Simulation summary

At the PET-OMAD-S (machine-learned potential) level, rhombohedral AuZn₂Ga (space group R3m, No. 160) (remark: without LO-TO splitting) shows a highest-frequency Γ mode without LO–TO splitting of 187 cm-1.
At the rVV10 level, CdI2-type SnSe₂ (remark: doubtful: two programs disagree under rVV10) shows an isotropic average of the lattice thermal conductivity tensor at room temperature of 3.826 W/m·K, a κ_L along the c axis at room temperature of 0.979 W/m·K and a κ_l,avg (300 K, no isotope scattering) of 3.874 W/m·K. Measurements on SnSe2 (P-3m1) find a thermal conductivity of 6.9 W/(m K) (single crystal, in the basal plane, 300 K, laser flash) and a thermal conductivity of 0.9 W/(m K) (single crystal, along c, 300 K, laser flash).
At the MACE-MPA-0 (machine-learned potential) level, orthorhombic TiMoCo₂ (space group Cmmm, No. 65) shows an enthalpy of formation of -0.1 eV atom⁻¹.
According to PET-MAD-S 1.6 (machine-learned potential), monoclinic CaNb₂O₆ (space group C2/m, No. 12) has a volume of 14 Å^3/atom. Experiment gives CaNb2O6 (Pbcn) a volume of 12.41 Å³/atom (diffraction).